In the lab, Ni (Fm-3m) shows a density of 8.9 g/cm³ (cubic, 293 K) and a = 3.524 Å (cubic). Calculations on Ni with DFT-LDA yield a calculated density of 9.723 g cm⁻³, a mean nearest-neighbour distance of 2.420 Å, a lattice parameter a of 3.423 Å and a mean Ni-site bond distance (CN = 12) of 2.420 Å.
Calculations on ZrWO5 (I4mm) with GGA-PBEsol yield a calculated density of 4.312 g cm⁻³, a mean nearest-neighbour distance of 1.872 Å, a lattice parameter a of 5.303 Å, a cell parameter along the c axis of 9.725 Å and a mean Zr-site bond distance (CN = 5) of 2.022 Å.
With GGA-PBE, we obtain for HfSnO4 (P-3m1) a calculated density of 3.336 g cm⁻³, a mean nearest-neighbour distance of 1.939 Å, a lattice parameter a of 6.319 Å, a cell parameter along the c axis of 10.40 Å and a mean Sn-site bond distance (CN = 4) of 1.936 Å.
Experiment gives Ca3PCl3 (Pm-3m) a = 5.683 Å (diffraction). With GGA-PBEsol, we obtain for cubic Ca3PCl3 a calculated density of 2.411 g cm⁻³, a mean nearest-neighbour distance of 2.809 Å, a lattice parameter a of 5.619 Å and a mean Cl-site bond distance (CN = 4) of 2.809 Å.
With GGA-PBE, we obtain for RuPdNi2Si8 (P4/mmm) a calculated density of 5.246 g cm⁻³, a mean nearest-neighbour distance of 2.388 Å, a lattice parameter a of 5.563 Å, a cell parameter along the c axis of 5.622 Å and a mean Pd-site bond distance (CN = 8) of 2.486 Å.
With GGA-PBEsol, we obtain for Ag2AlSn (P-6m2, hexagonal) a calculated density of 7.378 g cm⁻³, a lattice parameter a of 4.122 Å and a mean Ag-site bond distance (CN = 8) of 2.755 Å.
Experiment gives MnCo2Si (Fm-3m) a = 5.654 Å (bulk). Calculations on Heusler MnCo2Si (Fm-3m) with GGA-PBEsol yield a calculated density of 7.694 g cm⁻³, a mean nearest-neighbour distance of 2.415 Å, a lattice parameter a of 5.577 Å and a mean Mn-site bond distance (CN = 8) of 2.415 Å.
With GGA-PBEsol, we obtain for Nb2ZrTiO8 (Pmm2, orthorhombic) a calculated density of 6.065 g cm⁻³, a mean nearest-neighbour distance of 2.001 Å, a lattice parameter a of 3.493 Å, a b-axis lattice constant of 3.502 Å, a cell parameter along the c axis of 10.13 Å and a mean Nb-site bond distance (CN = 4) of 2.001 Å.
Experimentally, BAs (F-43m) has a density of 5.22 g/cm³. Calculations on BAs (Fmm2, orthorhombic) with rev-vdW-DF2 yield a calculated density of 3.782 g cm⁻³, a mean nearest-neighbour distance of 1.955 Å, a lattice parameter a of 3.393 Å, a cell parameter along the c axis of 5.859 Å and a mean As-site bond distance (CN = 3) of 1.956 Å.
In the lab, HgGa2Te4 (I-4) shows a density of 6.481 g/cm³ (tetragonal defect chalcopyrite type, X-ray density) and a = 6.005 Å (tetragonal defect chalcopyrite type). Calculations on defect chalcopyrite HgGa2Te4 with r2SCAN meta-GGA yield a calculated density of 6.167 g cm⁻³, a mean nearest-neighbour distance of 2.670 Å, a lattice parameter a of 6.208 Å, a cell parameter along the c axis of 11.88 Å and a mean Te-site bond distance (CN = 3) of 2.711 Å.
With PBE+D3(BJ), we obtain for BiSe2 (Pa-3, cubic) a calculated density of 7.125 g cm⁻³, a mean nearest-neighbour distance of 2.888 Å, a lattice parameter a of 6.993 Å and a shortest Bi–X distance (X any atom) of 2.914 Å.
Experimentally, CdGeAs2 (chalcopyrite, I-42d) has a density of 5.613 g/cm³ (X-ray). With GGA-PBEsol, we obtain for CdGeAs2 (Aem2) a calculated density of 5.508 g cm⁻³, a mean nearest-neighbour distance of 2.469 Å, a lattice parameter a of 8.371 Å, a b-axis lattice constant of 8.352 Å and a cell parameter along the c axis of 11.55 Å.
Calculations on CaMgPt6O8 (Pm-3, cubic) with GGA-PBE yield a calculated density of 11.49 g cm⁻³, a mean nearest-neighbour distance of 2.117 Å, a lattice parameter a of 5.818 Å and a mean Mg-site bond distance (CN = 8) of 2.398 Å.
Calculations on LaSbFe2O6 (R32, rhombohedral) with GGA-PBEsol yield a calculated density of 7.044 g cm⁻³, a mean nearest-neighbour distance of 2.017 Å, a lattice parameter a of 5.432 Å, a cell parameter along the c axis of 12.96 Å and a mean Sb-site bond distance (CN = 3) of 2.278 Å.
Calculations on AlB3N2Sb2 (Pmm2, orthorhombic) with rVV10 yield a calculated density of 3.872 g cm⁻³, a mean nearest-neighbour distance of 1.738 Å, a lattice parameter a of 2.683 Å, a b-axis lattice constant of 6.341 Å, a cell parameter along the c axis of 8.342 Å and an average Sb-site bond length (first coordination sphere) of 2.447 Å.
With GGA-PBEsol, we obtain for HfNb2N3 (Immm, orthorhombic) a calculated density of 10.38 g cm⁻³, a mean nearest-neighbour distance of 2.180 Å, a lattice parameter a of 3.109 Å, a b-axis lattice constant of 4.389 Å, a cell parameter along the c axis of 9.530 Å and a mean Nb-site bond distance (CN = 6) of 2.236 Å.